{"compound": "tetragonal ZrCuSi2 (zirconium copper silicide)", "space_group": "P4/nmm, #129", "method": "r²SCAN", "remark": "doubtful: it includes the strain energy of another functional's geometry", "energy of formation [eV per atom]": -0.53}
{"compound": "monoclinic GeSSe", "space_group": "C2, #5", "system": "C2 order", "method": "PET-OMAD-S (machine-learned potential)", "energy of formation [eV per atom]": -0.27}
{"compound": "monoclinic W2VSi3 (tungsten vanadium silicide)", "space_group": "Cm, #8", "method": "GGA-PBEsol", "energy of formation [eV per atom]": -0.31}
{"compound": "monoclinic Pt2Co2SiGe3", "space_group": "Pm, #6", "method": "GGA-PBE", "energy of formation [eV per atom]": -0.39}
{"compound": "monoclinic ScGaAl4N6 (scandium gallium aluminum nitride)", "space_group": "Cm, #8", "method": "GGA-PBE", "energy of formation [eV per atom]": -1.25}
{"compound": "monoclinic W3Zr2Si4 (tungsten zirconium silicide)", "space_group": "C2/m, #12", "method": "MACE-MPA-0 (machine-learned potential)", "energy of formation [eV per atom]": -0.02}
{"compound": "monoclinic NbCuBr2F", "space_group": "P2/m, #10", "method": "GGA-PBEsol", "energy of formation [eV per atom]": -0.75}
{"compound": "hexagonal CoTe (cobalt telluride)", "space_group": "P6_3/mmc, #194", "method": "r²SCAN", "energy of formation [eV per atom]": 0.04, "observed": "formation enthalpy = -39 kJ/mol (298 K)"}
{"compound": "CuScF2Cl2", "space_group": "P4mm", "method": "BLYP", "remark": "doubtful: it includes the strain energy of another functional's geometry", "energy of formation [eV per atom]": -2.31}
{"compound": "rhombohedral PbSnSe3 (lead tin selenide)", "space_group": "R3m, #160", "method": "LDA", "remark": "doubtful: it includes the strain energy of another functional's geometry", "energy of formation [eV per atom]": -0.33}
{"compound": "orthorhombic Hf3TiO8 (hafnium titanium oxide)", "space_group": "Cmmm, #65", "method": "r²SCAN", "energy of formation [eV per atom]": -3.64}
{"compound": "rhombohedral ZrSnSi8C10", "space_group": "R3m, #160", "method": "PET-MAD-S 1.6 (machine-learned potential)", "energy of formation [eV per atom]": -0.09}
{"compound": "monoclinic ZrTa2IrSi4 (zirconium tantalum iridium silicide)", "space_group": "Pm, #6", "method": "GGA-PBEsol", "energy of formation [eV per atom]": -0.52}
{"compound": "orthorhombic In3Al2N5 (indium aluminum nitride)", "space_group": "Imm2, #44", "method": "GGA-PBE", "remark": "doubtful: it includes the strain energy of another functional's geometry", "energy of formation [eV per atom]": -0.42}
{"compound": "tetragonal HfZr3Si4O4", "space_group": "I4mm, #107", "method": "GGA-PBEsol", "energy of formation [eV per atom]": -1.90}
{"compound": "NiCo2O4", "space_group": "Fd-3m", "method": "r²SCAN", "energy of formation [eV per atom]": -1.25}
{"compound": "β-Li3PO4", "method": "TPSS", "remark": "doubtful: it includes the strain energy of another functional's geometry", "energy of formation [eV per atom]": -2.43, "observed": "formation enthalpy = -2096 kJ/mol (powder, 298.15 K, evaluated thermochemical data)"}
{"compound": "δ′-NbN", "space_group": "P6_3/mmc, #194", "method": "revPBE", "remark": "doubtful: it includes the strain energy of another functional's geometry", "energy of formation [eV per atom]": -0.99, "observed": "NbN (phase not stated): formation enthalpy = -59 kcal/mol (298 K)"}
{"compound": "rhombohedral InGa2AlO6 (indium gallium aluminum oxide)", "space_group": "R3, #146", "method": "r²SCAN", "remark": "doubtful: it includes the strain energy of another functional's geometry", "energy of formation [eV per atom]": -2.27}
{"compound": "tetragonal intermetallic OsFe2Pt", "space_group": "P4/mmm, #123", "method": "GGA-PBE", "remark": "doubtful: it includes the strain energy of another functional's geometry", "energy of formation [eV per atom]": 0.04}
{"compound": "monoclinic intermetallic Ni4AgCuBi2", "space_group": "Pm, #6", "method": "GGA-PBEsol", "energy of formation [eV per atom]": 0.17}
{"compound": "orthorhombic Pd3Ni3In2Sb2 (palladium nickel indium antimonide)", "space_group": "Pmm2, #25", "method": "GGA-PBEsol", "energy of formation [eV per atom]": -0.25}
{"compound": "tetragonal Na3ScF2I4", "space_group": "I4/mmm, #139", "method": "GGA-PBE", "energy of formation [eV per atom]": -1.90}
{"compound": "tetragonal intermetallic GdAuAl3", "space_group": "I4mm, #107", "method": "GGA-PBEsol", "energy of formation [eV per atom]": -0.62}
{"compound": "monoclinic TiZrSe3Te", "space_group": "P2_1/m, #11", "method": "GGA-PBE", "remark": "doubtful: it includes the strain energy of another functional's geometry", "energy of formation [eV per atom]": -1.15}
{"compound": "trigonal ZrSi5C6", "space_group": "P3m1, #156", "method": "GGA-PBE", "remark": "doubtful: it includes the strain energy of another functional's geometry", "energy of formation [eV per atom]": -0.15}
{"compound": "L12 NiPt3", "space_group": "Pm-3m, #221", "method": "GGA-PBE", "energy of formation [eV per atom]": -0.07}
{"compound": "monoclinic In5GaNAs5", "space_group": "Cm, #8", "method": "r²SCAN", "remark": "doubtful: it includes the strain energy of another functional's geometry", "energy of formation [eV per atom]": -0.25}
{"compound": "Zr3W2Si3", "space_group": "P63/mcm", "method": "MACE-MPA-0 (machine-learned potential)", "energy of formation [eV per atom]": -0.64}
{"compound": "Sc2O3", "space_group": "P-3m1", "method": "GGA-PBEsol", "energy of formation [eV per atom]": -3.55, "observed": "Sc2O3 (Ia-3): formation enthalpy = -1910.6 kJ/mol"}
{"compound": "monoclinic Pt4Ni4Ge3V5", "space_group": "Pm, #6", "method": "RPBE", "remark": "doubtful: it includes the strain energy of another functional's geometry", "energy of formation [eV per atom]": -0.26}
{"compound": "C14 TiZn2", "method": "TPSS", "remark": "doubtful: it includes the strain energy of another functional's geometry", "energy of formation [eV per atom]": -0.18}